Simulation summary

[DFT-r2SCAN] RbKNaH3 (P21/m): mean atomic volume = 20.9 Å^3/atom
[r2SCAN+rVV10] C12H10O2 (P-1): mean atomic volume = 8.6 Å^3/atom [experiment: volume = 9.57 Å³/atom (100 K, diffraction)]
[r2SCAN+rVV10] Tl2CaBr8 (No. 12): mean atomic volume = 34.4 Å^3/atom
[r2SCAN+rVV10] Tl2Dy2NpS6 (No. 12): mean atomic volume = 27.8 Å^3/atom
[DFT-r2SCAN] MgPd4Sb2 (P4/mmm): mean atomic volume = 18.2 Å^3/atom
[DFT-r2SCAN] Ba5Pt2 (No. 15): mean atomic volume = 41.2 Å^3/atom
[DFT-r2SCAN] TiFe6Al5 (No. 12): mean atomic volume = 12.3 Å^3/atom
[DFT-r2SCAN] Na3CuO2 (No. 72): mean atomic volume = 13.4 Å^3/atom
[r2SCAN+rVV10] ordered Ac2Se0.5S2.5 (No. 71): mean atomic volume = 31.8 Å^3/atom
[DFT-r2SCAN] ScHfRhZn (No. 99): mean atomic volume = 17.6 Å^3/atom
[r2SCAN+rVV10] NbWSe5 (No. 11): mean atomic volume = 22.0 Å^3/atom
[r2SCAN+U] Fe3VSb2(PO4)6 (No. 1): mean atomic volume = 13.2 Å^3/atom
[r2SCAN+rVV10] Mg3Cd2O4(OH)2 (No. 164): mean atomic volume = 10.0 Å^3/atom
[DFT-r2SCAN] ZrNiRhIr (No. 47): mean atomic volume = 14.6 Å^3/atom
[DFT-r2SCAN] L12 Co3Al: mean atomic volume = 11.5 Å^3/atom
[r2SCAN+U] Ra2FeSbO6 (No. 225): mean atomic volume = 13.9 Å^3/atom
[DFT-r2SCAN] Ba3Au2Zn4 (No. 12): mean atomic volume = 28.0 Å^3/atom
[DFT-r2SCAN] MnPt2Au (I4/mmm): mean atomic volume = 15.6 Å^3/atom
[r2SCAN+U] Ag4Co2F9 (C2/c): mean atomic volume = 14.1 Å^3/atom
[r2SCAN+rVV10] TlHg2Cl4 (No. 1): mean atomic volume = 29.0 Å^3/atom
[r2SCAN+rVV10] FrTl4Cl5 (Immm): mean atomic volume = 34.4 Å^3/atom
[r2SCAN+rVV10] La6RuI10 (No. 2): mean atomic volume = 41.6 Å^3/atom
[r2SCAN+rVV10] AuS3Br (P1): mean atomic volume = 25.8 Å^3/atom
[DFT-r2SCAN] K4Zn2SnGe (No. 38): mean atomic volume = 33.3 Å^3/atom